Task: estimate the PBEsol result for Ag₃SiTe₄ (space group I4̄2m) (fixed Cu₃SiTe₄ cell).
Answer: calculated bandgap energy 0.0 eV

Q: What does r2SCAN give for NbWO₄ (space group Cmmm)?
A: The calculated bandgap energy is 0.0 eV.

Task: estimate the r2SCAN result for Ca2Rh3Pt (space group R-3m) (at 7.5 GPa).
Answer: calculated bandgap energy 0.0 eV

Q: What does B1WC give for MgBe₃Se₄ (space group P4̄3m) ((001)-plane biaxial strain: +1.5%)?
A: The calculated bandgap energy is 3.4 eV.

Task: estimate the r2SCAN result for IrMn (space group P4/mmm) (+3.6% [110]/[001] shear strain).
Answer: calculated bandgap energy 0.0 eV

Q: What does PBEsol give for Pd₅Si₂ (space group C2/c) (at p = 4 GPa)?
A: The calculated bandgap energy is 0.0 eV.

Task: estimate the r2SCAN result for Sn₃CGe₂ (space group P4̄m2) (-0.75% strain applied along the [001] axis).
Answer: calculated bandgap energy 0.0 eV

Q: What does PBEsol+DMFT give for MoMn₃Se₄ (space group P4̄3m)?
A: The calculated bandgap energy is 0.0 eV.

Q: What does HSE06 give for Sr₃GeO (space group Pnma) (at p = 4 GPa)?
A: The calculated bandgap energy is 0.7 eV.

Task: estimate the r2SCAN result for Hg₃S₂Te (space group P6₃mc) (fixed Cd₃S₂Te cell).
Answer: calculated bandgap energy 0.0 eV

Task: estimate the WC result for La₂PdZnO₆ (space group R3̄).
Answer: calculated bandgap energy 1.4 eV

When unstrained Ca3Cu2O4Cl2 (I4/mmm) is measured, the band gap is 1.4 eV (single crystal, 77 K, scanning tunnelling spectroscopy).
Q: What does PBEsol give for Ca₃Cu₂O₄Cl₂ (space group I4/mmm) (biaxially strained by +2% in the (100) plane, cell otherwise fixed)?
A: The calculated bandgap energy is 0.0 eV.

Task: estimate the rMS-RPBEl result for Ca₃Ag₂Sn (space group P4/mmm).
Answer: calculated bandgap energy 0.0 eV

Task: estimate the rSCAN result for Mg₄BiSe₂Cl (space group I4/mmm).
Answer: calculated bandgap energy 1.3 eV

Task: estimate the HSE06+D3 result for C₆H₁₀F₆N₂Si (space group P2/c) (at p = 4 GPa).
Answer: calculated bandgap energy 5.2 eV

Q: What does HSE06 give for Be₂AlGaSi₂P₆ (space group P1)?
A: The calculated bandgap energy is 2.1 eV.